| Compound | Space group | System | Functional | Remark | Result | experiment |
|---|---|---|---|---|---|---|
| Cr₇W₆ | R-3m, No. 166 | (10-11) surface, 8.2 Å film | DFT (r2SCAN) | doubtful | D(E) averaged from about 0.2 eV below to about 0.2 eV above EF 1.048 states/eV per atom | - |
| MgLaTl | P-62m | - | DFT-PBE | - | cell volume per atom 29.0 Å3/atom | volume 28.07 Å³/atom (diffraction) |